{"compound": "Ba2ZrTiO6", "space_group": "Fm-3m", "method": "LDA", "calculated smallest direct gap [eV]": 2.228}
{"compound": "SrMn2As2", "space_group": "P-3m1, #164", "system": "+1.6% biaxial strain in the (0001) plane, other dimensions held", "method": "BLYP", "calculated smallest direct gap [eV]": 0.800}
{"compound": "demicheleite-(Br) (bismuth sulfobromide)", "system": "-3% biaxial strain in the (100) plane", "method": "PBE+D3", "calculated smallest direct gap [eV]": 1.942, "experiment": "BiSBr (Pnma): smallest direct gap 1.97 eV (nanostructure, diffuse reflectance)"}
{"compound": "alpha-LiSiNO", "method": "GGA-PBE", "calculated smallest direct gap [eV]": 5.648}